Calculated properties

formula  space group  case  functional  remark  static dielectric constant ε0  lab value
Mg3Zn2CdS3Se3  P31m  +2.4% uniaxial strain along [0001]  r2SCAN+D4  -  7.9  -
wurtzite beryllium sulfide  P6_3mc  -  GGA-PBEsol  -  7.2  -
ZnSiN2 (zinc silicon nitride)  P3m1  -  GGA-PBEsol  doubtful  10.6  -
titanium dioxide (anatase)  -  at 12 GPa  GGA-PBE  -  44.5  TiO2 (anatase, I41/amd) at ambient pressure: static permittivity = 31 (298 K, at 1 MHz)
alpha-BeCl2  Ibam  -  PBE+D3(BJ)  -  3.6  -
Sr3SbCl3  Pm-3m  -  GGA-PBEsol  -  16.0  -
BN  F-43m  -1% biaxial strain in the (001) plane  PBE+D4  -  6.8  unstrained BN (zincblende, F-43m): static permittivity = 7.1
4H-zinc sulfide  -  -1.5% biaxial strain in the (0001) plane  GGA-PBE  -  9.0  unstrained ZnS (zincblende, F-43m): static permittivity = 8.5
SnSSe  I212121  -  PBE+D3(BJ)  doubtful  12.5  -
LaSi2TaO8  I-4m2  -  GGA-PBE  -  16.9  -
willemite-II silicon nitride  -  +2% uniaxial strain along [001], other dimensions held  GGA-PBE  -  9.5  unstrained Si3N4 (phase not stated): static permittivity = 7.5 (300 K)
CdCl2-type cadmium bromide  -  -  PBE+D3(BJ)  -  8.1  static permittivity = 8.6 (C19, low frequency)
GaN (gallium nitride)  -  +1.6% biaxial strain in the (11-20) plane  GGA-PBEsol  -  10.9  unstrained GaN (hexagonal, P63mc): static permittivity = 9 (298 K)
Sc3InAlN5  Cm  -  r²SCAN  -  42.4  -
GeSiO4  Cmmm  +3% biaxial strain in the (001) plane, other dimensions held  GGA-PBEsol  -  16.2  -
Mg2SiGeO6  R3  -  GGA-PBE  -  11.7  -
GaBN2  P3m1  -  GGA-PBEsol  -  10.5  -
InF3 (indium fluoride)  P-3m1  -  GGA-PBEsol  -  9.8  -
ScInAl2N4  P3m1  at 3 GPa  r²SCAN  -  10.4  -
ZnWO4  P2/c  +1.5% uniaxial strain along [100]  GGA-PBEsol  -  18.5  unstrained ZnWO4 (P2/c): static permittivity = 15 (microwave permittivity)
ZnTe (zinc telluride)  -  -0.8% uniaxial strain along [001]  GGA-PBE  doubtful  12.0  unstrained ZnTe (cubic, F-43m): static permittivity = 10.4 (300 K)
Na3NbSe4  I-43m  -  r²SCAN  -  14.0  -
rock-salt RbCl  Fm-3m  -3% biaxial strain in the (001) plane  GGA-PBEsol  -  5.1  unstrained RbCl (NaCl type, Fm-3m): static permittivity = 4.92
HgMg3S2Se2  P3m1  -  GGA-PBEsol  doubtful  9.5  -
zinc-blende AlP  F-43m  -  r²SCAN  -  9.5  static permittivity = 9.8 (300 K)
LaLuO3  P3m1  -0.75% biaxial strain in the (0001) plane  GGA-PBEsol  -  20.7  unstrained LaLuO3 (perovskite, Pnma): static permittivity = 22 (single crystal)
Al2TeSe  R3m  -  PBE+D3(BJ)  doubtful  9.5  -
γ-gallium selenide  -  -1% biaxial strain in the (0001) plane  PBE+D3(BJ)  doubtful  10.2  unstrained GaSe (ε, P-6m2): static permittivity = 9.54 (in the basal plane, infrared reflectivity)
MgTa2O6 (magnesium tantalate)  P4_2/mnm  at 4 GPa  GGA-PBEsol  -  28.4  MgTa2O6 (P42/mnm) at ambient pressure: static permittivity = 28 (ceramic, 298 K)
AlBN2  P3m1  -1.5% biaxial strain in the (0001) plane  GGA-PBEsol  -  9.8  -
wurtzite boron phosphide  P6_3mc  -  GGA-PBEsol  -  9.4  BP (zincblende, F-43m): static permittivity = 11 (300 K)
ThCN  C2/m  +1% biaxial strain in the (100) plane  GGA-PBEsol  doubtful: the cell isn't fully relaxed  20.1  -